Simulation summary

Within DFT-PBEsol, the (0001) facet of phenacite-type Ge3N4 (slab thickness = 7.7 Å) is found to have an ionization potential of 5.98 eV.
Within optB86b-vdW, a sheet of 2H-WTe2 (P63/mmc) (1 layer) is found to have an ionization potential of 4.87 eV.
The (11-20) facet of trigonal ordered CdS0.5Se0.5 (P3m1, trigonal) (slab thickness = 8.6 Å) was studied in HSE06@PBE, where its ionization potential equals 6.58 eV.
A sheet of BP (P-6m2) (2 layers) was studied in LAK (remark: doubtful), where its ionization potential equals 5.43 eV.
A 2D slab of MgBrI was studied in revPBE+D3(BJ) (remark: doubtful), where its ionization potential equals 5.97 eV.
Within HSE06@PBE, the (010) facet of orthorhombic SnSi2Ge3 (Imm2, orthorhombic) (18.2-Å-thick slab passivated with hydrogen) is found to have an ionization potential of 4.44 eV.
The (11-20) surface of Al2NP (P3m1) (3.5 Å film) was studied in LAK, where its ionization potential equals 5.98 eV.
The (11-20) facet of trigonal InBAs2 (P3m1, trigonal) (slab thickness = 3.8 Å) was studied in DFT-PBEsol, where its ionization potential equals 5.21 eV.
The (11-20) facet of rhombohedral InAlPSb (R3m, rhombohedral) (slab thickness = 6.3 Å) was studied in DFT-PBEsol, where its ionization potential equals 4.90 eV.
Within DFT-PBEsol, the (001) facet of monoclinic HfO2 (P2_1/c, monoclinic) (slab thickness = 5.2 Å) is found to have an ionization potential of 7.18 eV.
A sheet of 2H-SnS2 (P-3m1) (2 layers) was studied in PBE0@PBE, where its ionization potential equals 7.65 eV. Experiment gives SnS2 (P-3m1) an ionisation energy of 6.44 eV (single crystal, 300 K, slight surface contamination, possible band bending, XPS).
Within HSE06@PBE, the (010) facet of monoclinic Pb2Bi2Te5 (Cm, monoclinic) (slab thickness = 9.5 Å) (remark: doubtful: the step to a band edge, which was taken from another method's bands, may not hold here) is found to have an ionization potential of 5.23 eV.
Within PBE+D3(BJ), a 2D slab of monoclinic ordered InTe0.5Se0.5 (Cm, monoclinic) (thickness of 2 layers) (remark: doubtful) is found to have an ionization potential of 5.18 eV.
The (100) facet of tetragonal double perovskite Sr2GaSbO6 (slab thickness = 5.5 Å) was studied in DFT (r2SCAN), where its ionization potential equals 5.44 eV.
Within PBE+D3(BJ), a 2D slab of monoclinic Sn2GeS2Se4 (Cm, monoclinic) (thickness of 2 layers) (remark: doubtful) is found to have an ionization potential of 5.64 eV.
The (10-10) surface of 2H-SiC (P63mc) (5.3 Å film, hydrogen-capped) was studied in DFT-PBE, where its ionization potential equals 5.09 eV.
The (10-10) facet of rhombohedral InGaS3 (R32, rhombohedral) (slab thickness = 3.7 Å) was studied in DFT-PBE, where its ionization potential equals 6.29 eV.
A 2D slab of 3R-MoS2 (thickness of 2 layers) was studied in HSE06@PBE (remark: doubtful), where its ionization potential equals 5.61 eV. In experiments on MoS2 (2H monolayer, P63/mmc), the ionisation energy is 6.02 eV (monolayer, UPS).
Within DFT-PBE, the (010) facet of fergusonite YNbO4 (slab thickness = 5.5 Å) is found to have an ionization potential of 7.05 eV.
Within revPBE+D3(BJ), the (010) surface of CuInSSe (Cc) (4.0 Å film) is found to have an ionization potential of 5.20 eV.
Within rev-vdW-DF2, the (010) facet of orthorhombic ordered Sc0.5In0.5N (Pmmn, orthorhombic) (slab thickness = 9.1 Å) is found to have an ionization potential of 4.38 eV.
The (110) facet of zincblende MgSe (F-43m, cubic) (slab thickness = 12.6 Å) was studied in PBEsol+D3, where its ionization potential equals 6.36 eV.
Within DFT-PBE, a (11-20) slab of In2SbBi (slab thickness ca. 7 Å, Miller indices {110} in the underlying cubic lattice, As substitution at the outermost Bi positions) is found to have an ionization potential of 4.70 eV.
Within DFT (r2SCAN), a 2D slab of trigonal ordered GaTe0.5Se0.5 (P3m1, trigonal) (thickness of 3 layers) (remark: doubtful) is found to have an ionization potential of 4.61 eV.